First-principles data

formula, space group, case, method, result, measured
Ba4BiAs3O10, P1, on the lattice of Ba4BiSb3O10, r²SCAN, calculated lowest direct band-gap energy E_dir 2.729 eV, -
c-titanium(IV) sulfide, -, -, HSE06, calculated lowest direct band-gap energy E_dir 0.252 eV, -
PtAs2 (platinum diarsenide), C2/c, -, HSE06, calculated lowest direct band-gap energy E_dir 1.459 eV, -
ordered MgSe0.2Te0.8, I-4m2, on the lattice of Mg5STe4, TASK, calculated lowest direct band-gap energy E_dir 4.268 eV, -
W2MoS6, Cm, -1.2% biaxial strain in the (001) plane, MS-B86bl, calculated lowest direct band-gap energy E_dir 1.672 eV, -
rutile SnO2, P42/mnm, -1.2% biaxial strain in the (100) plane, r2SCAN0, "calculated lowest direct band-gap energy E_dir 4.530 eV; total energy per atom referenced to zero strain 3.419 meV atom⁻¹; average in-plane normal stress (+ tensile, − compressive) -3.898 GPa", "unstrained SnO2 (rutile, P42/mnm): band gap = 3.6 eV (direct, low temperature)"
BaSbBiO6, P312, -, r2SCAN+D3(BJ)-ATM, calculated lowest direct band-gap energy E_dir 2.470 eV, -
Cs2SCl4IBr, I4mm, -, LDA, calculated lowest direct band-gap energy E_dir 1.593 eV, -
Ca2MgTe2S, Immm, -, HSE06, calculated lowest direct band-gap energy E_dir 2.819 eV, -
ordered Sc0.25In0.5Al0.25N, Cmmm, -, HSE06, calculated lowest direct band-gap energy E_dir 2.141 eV, -
NaCl-type sodium bromide, -, +3.38% shear strain between [110] and [001], PBEsol, calculated lowest direct band-gap energy E_dir 4.005 eV, "unstrained NaBr (rock-salt, Fm-3m): band gap = 7.5 eV (approximate)"
TiIrZnAl, F-43m, -, PBEsol, calculated lowest direct band-gap energy E_dir 0.920 eV, -
SnSeS4, P2/m, at 2 GPa, HSE06, calculated lowest direct band-gap energy E_dir 2.085 eV, -
cristobalite-like GeSe2, I-42d, -, PBEsol, calculated lowest direct band-gap energy E_dir 1.609 eV, GeSe2 (P21/c): band gap = 2.5 eV (crystalline)
GaB2NP2, P3m1, -, B3LYP, calculated lowest direct band-gap energy E_dir 2.549 eV, -
beta-silicon nitride, -, -, r2SCANh, calculated lowest direct band-gap energy E_dir 6.000 eV, Si3N4 (Fd-3m): band gap = 5.05 eV